Computed values

Task: estimate the BLYP result for Na$_2$O$_{11}$Ta$_4$ (R$\bar{3}$c).
Answer: volume 12.7 Å^3/atom
Experiment gives it a volume of 11.99 Å³/atom (diffraction).

Q: What does r2SCAN+rVV10 give for huntite-type gadolinium ferroborate?
A: The volume is 9.9 Å^3/atom.
As measured, it has a volume of 9.87 Å³/atom (297 K, diffraction).

Q: What does r2SCAN+rVV10 give for neodymium hexaboride (Pm$\bar{3}$m)?
A: The unit cell dimension a is 4.123 angstrom.
In the lab, it shows a = 4.126 Å (CaB6 type, single crystal, X-ray diffraction).

Q: What does B3LYP give for buetschliite (C$_2$CaK$_2$O$_6$)?
A: The second-order elastic constant C$_{33}$ is 47.2 GPa, the second-order elastic constant C$_{44}$ is 13.6 GPa and the second-order elastic constant C$_{66}$ is 39.6 GPa.